DFT results

Q: What does r2SCAN+rVV10 give for SrAgBiCl6 (P-31c)?
A: The E_hull is 52 meV per atom, the atomization energy per atom is 3.35 eV per atom, the density is 4.03 g/cm3 and the E_form (SOC) is -1.573 eV per atom.

Q: What does r²SCAN give for rhombohedral CaPdAu2Ga4 (R-3m, rhombohedral)?
A: The R at λ = 450 nm is 73 %, the R at λ = 550 nm is 76 %, the R at λ = 633 nm is 72 % and the R at λ = 650 nm is 71 %.

Task: estimate the r²SCAN result for tetragonal CaMg6Ga2 (P4/mmm, tetragonal).
Answer: (ρλ)_max (worst transport axis) 18.1 ×10⁻¹⁶ Ω m²

Task: estimate the r²SCAN result for tetragonal Ca2Pd3PtSn4 (P-4m2, tetragonal).
Answer: atomic volume 22.3 Å³ per atom

Q: What does r2SCAN+rVV10 give for V2MoTe6 (C2/m)?
A: The magnitude of the Mo quadrupole coupling constant is 3.21 MHz and the maximum molybdenum nuclear quadrupole resonance (NQR) frequency is 0.856 MHz.

Task: estimate the r²SCAN result for orthorhombic La2Pt5Al3 (Ibam, orthorhombic).
Answer: nearest-neighbour bond length d(Pt–Al) 2.44 Å and nearest-neighbour bond length d(La–Pt) 3.19 Å

Task: estimate the r²SCAN result for SrMgIrZn2 (P4/mmm).
Answer: real part ε_1 of the complex permittivity for 633 nm light 5.0 and Im(ε) at 633 nm 6.4

Q: What does r²SCAN give for tetragonal MgNi5Al4 (P4/mmm, tetragonal)?
A: The imaginary part of the interband dielectric function at 3 eV is 11 and the imaginary part of the interband dielectric function at 5 eV is 7.8.

Task: estimate the r2SCAN+rVV10 result for hexagonal Y6WTe2 (P-62m, hexagonal).
Answer: free-carrier plasma frequency 2.04 eV, rms Fermi velocity ⟨v_F²⟩^(1/2) 2.34 ×10⁵ m/s, electrical resistivity times electron MFP 30.0 ×10⁻¹⁶ Ω m², min. plasma freq. 1.90 eV, ħω_p (max) 2.30 eV and ρλ product along the best axis 24.0 ×10⁻¹⁶ Ω m²

Task: estimate the HSE result for orthorhombic ScNbO4 (Cmmm, orthorhombic).
Answer: theoretical energy band gap 3.63 eV
Experiment gives ScNbO4 (monoclinic wolframite-type, P2/c) a band gap of 4.8 eV (powder, UV-vis diffuse reflectance).

Q: What does r²SCAN give for Ba2HfTaO6 (Fm-3m)?
A: The nearest-neighbour bond length d(Ta–O) is 2.03 Å, the nearest-neighbour bond length d(Hf–O) is 2.10 Å and the nearest-neighbour bond length d(Ba–O) is 2.92 Å.

Task: estimate the r²SCAN result for tetragonal Cu2AuSnSe4 (I-42m, tetragonal).
Answer: V_zz(Cu) -0.74 ×10²¹ V/m², EFG asymmetry parameter η at the Cu site 0.00, magnitude of the Cu quadrupole coupling constant 3.96 MHz, maximum copper nuclear quadrupole resonance (NQR) frequency 1.98 MHz, V_zz(Sn) -2.91 ×10²¹ V/m² and EFG asymmetry parameter η at the Sn site 0.00

Task: estimate the r²SCAN result for NiIr3 (I4/mmm).
Answer: atomic volume 13.4 Å³ per atom

Q: What does r2SCAN+rVV10 give for cubic Cs2KAsCl6 (Fm-3m, cubic)?
A: The V_zz(Cs) is 0.00 ×10²¹ V/m², the V_zz(K) is 0.00 ×10²¹ V/m², the V_zz(As) is 0.00 ×10²¹ V/m², the V_zz(Cl) is 12.3 ×10²¹ V/m², the EFG asymmetry parameter η at the Cl site is 0.00 and the magnitude of the Cl quadrupole coupling constant is 24.2 MHz.

Task: estimate the r2SCAN+rVV10 result for orthorhombic RbPtPaSe3 (Cmcm, orthorhombic).
Answer: V_zz(Rb) 2.00 ×10²¹ V/m², EFG asymmetry parameter η at the Rb site 0.90, magnitude of the Rb quadrupole coupling constant 6.44 MHz and maximum rubidium nuclear quadrupole resonance (NQR) frequency 3.63 MHz

Q: What does r2SCAN+rVV10 give for tetragonal K4Os2OCl10 (I4/mmm, tetragonal)?
A: The magnetic moment is 0.00 μ_B/atom.

Q: What does r²SCAN give for tetragonal Y2MgIr4Ga3 (P-4m2, tetragonal)?
A: The 4d orbital population per Y atom (occupied states) is 1.8, the yttrium 4d band centre (filled states only, Fermi level at zero) is -2.84 eV, the 5d orbital population per Ir atom (occupied states) is 8.2, the iridium 5d band centre (filled states only, Fermi level at zero) is -2.53 eV, the 4s orbital population per Ga atom (occupied states) is 1.2 and the gallium 4s band centre (filled states only, Fermi level at zero) is -7.30 eV.

Task: estimate the HSE result for monoclinic Se (Cc, monoclinic).
Answer: theoretical smallest direct gap 2.40 eV and theoretical SOC-corrected band gap 2.09 eV
In experiments on Se (P3121), the band gap is 1.8 eV (0 K). In experiments on Se (P3221), the smallest direct gap is 1.95 eV (at an unstated temperature).

Task: estimate the r2SCAN+rVV10 result for tetragonal Cs2CaYbAs2 (P-4m2, tetragonal).
Answer: nearest-neighbour bond length d(Ca–As) 2.94 Å, nearest-neighbour bond length d(Yb–As) 2.94 Å and nearest-neighbour bond length d(Cs–As) 3.69 Å

Q: What does r²SCAN give for cubic ZrCuZn2 (F-43m, cubic)?
A: The average QTAIM atomic volume of Zr is 14.3 Å³, the average QTAIM atomic volume of Cu is 15.8 Å³ and the average QTAIM atomic volume of Zn is 15.3 Å³.

Task: estimate the r²SCAN result for Y6GeP2S3 (C2/m).
Answer: imaginary part of the interband dielectric function at 3 eV 6.3 and imaginary part of the interband dielectric function at 5 eV 6.9

Q: What does r²SCAN give for La10Sn3As3 (P-62m)?
A: The electronic density of states at the Fermi level N(E_F) is 0.77 per eV per atom.

Q: What does r²SCAN give for tetragonal PdAg3 (I4/mmm, tetragonal)?
A: The abs. cross section per particle volume (small sphere in water, 400–700 nm) is 28 μm²/μm³ and the abs. cross section per particle volume (small sphere in water, 700–1350 nm) is 5.0 μm²/μm³.

Q: What does r2SCAN+rVV10 give for orthorhombic KGdAuSe3 (Cmcm, orthorhombic)?
A: The 3p orbital population per K atom (occupied states) is 6.0, the potassium 3p band centre (filled states only, Fermi level at zero) is -13.36 eV, the 5d orbital population per Gd atom (occupied states) is 2.0, the 4f orbital population per Gd atom (occupied states) is 7.1, the gadolinium 4f band centre (filled states only, Fermi level at zero) is -4.46 eV and the 5d orbital population per Au atom (occupied states) is 9.5.